Task: estimate the PBE result for rock-salt YN (space group Fm-3m) (-1.6% uniaxial strain along [110]) (remark: without LO-TO splitting).
Answer: maximum zone-center phonon frequency (no LO-TO splitting) 200 1/cm

Q: What does GFN1-xTB (tight binding) give for rock-salt TiC (space group Fm-3m) (remark: without LO-TO splitting)?
A: The maximum zone-center phonon frequency (no LO-TO splitting) is 381 1/cm.

Q: What does GFN1-xTB (tight binding) give for Al2 As5 Ga4 N1 (space group P3m1, #156) (remark: without LO-TO splitting)?
A: The maximum zone-center phonon frequency (no LO-TO splitting) is 437 1/cm.

Q: What does SevenNet-0+D3(BJ) (machine-learned potential) give for O4 Si1 Sn1 (space group P-6m2, #187) (remark: without LO-TO splitting)?
A: The maximum zone-center phonon frequency (no LO-TO splitting) is 1175 1/cm.

Task: estimate the PBE result for Ge1 N2 Sn1 (space group R-3m, #166) (remark: without LO-TO splitting).
Answer: maximum zone-center phonon frequency (no LO-TO splitting) 440 1/cm

Q: What does PET-OMat-S (machine-learned potential) give for Co3 Pd1 (space group R-3m, #166) (remark: without LO-TO splitting)?
A: The maximum zone-center phonon frequency (no LO-TO splitting) is 259 1/cm.

Q: What does PET-OMAD-S (machine-learned potential) give for a sheet of GaP (remark: without LO-TO splitting)?
A: The maximum zone-center phonon frequency (no LO-TO splitting) is 438 1/cm.

Q: What does MACE-MPA-0 (machine-learned potential) give for O6 Pb1 Si1 Sn1 (space group P2, #3) (remark: without LO-TO splitting)?
A: The maximum zone-center phonon frequency (no LO-TO splitting) is 971 1/cm.

Task: estimate the r2SCAN result for Co1 Mo1 Si1 (space group F-43m, #216) (remark: without LO-TO splitting).
Answer: maximum zone-center phonon frequency (no LO-TO splitting) 323 1/cm

Task: estimate the MACE-MPA-0 (machine-learned potential) result for NaCuNb2O6 (space group R3) (remark: without LO-TO splitting).
Answer: maximum zone-center phonon frequency (no LO-TO splitting) 818 1/cm

Task: estimate the MACE-MPA-0 (machine-learned potential) result for an isolated sheet of I1 P1 W1 (under an in-plane biaxial strain of +1.5%) (remark: without LO-TO splitting).
Answer: maximum zone-center phonon frequency (no LO-TO splitting) 259 1/cm

Q: What does PBE give for CdS (space group P63mc) (remark: without LO-TO splitting)?
A: The maximum zone-center phonon frequency (no LO-TO splitting) is 281 1/cm.
Experiment gives CdS (F-43m) a highest zone-centre phonon of 246 cm⁻¹ (film, 4.1 nm, 100 K, in situ resonant Raman).

Task: estimate the LDA result for an isolated sheet of TlI (thallium iodide) (remark: without LO-TO splitting).
Answer: maximum zone-center phonon frequency (no LO-TO splitting) 94 1/cm

Q: What does PBE give for zinc-blende ZnS (space group F-43m) (remark: without LO-TO splitting)?
A: The maximum zone-center phonon frequency (no LO-TO splitting) is 263 1/cm.
Experimentally, it has a highest zone-centre phonon of 277 cm⁻¹ (Raman scattering at room temperature).

Q: What does MACE-MPA-0 (machine-learned potential) give for Ge2 Nb1 S8 Zr1 (space group Immm, #71) (remark: without LO-TO splitting)?
A: The maximum zone-center phonon frequency (no LO-TO splitting) is 341 1/cm.

Q: What does MACE-MPA-0 (machine-learned potential) give for NbVN2 (space group Pmm2) (remark: without LO-TO splitting)?
A: The maximum zone-center phonon frequency (no LO-TO splitting) is 540 1/cm.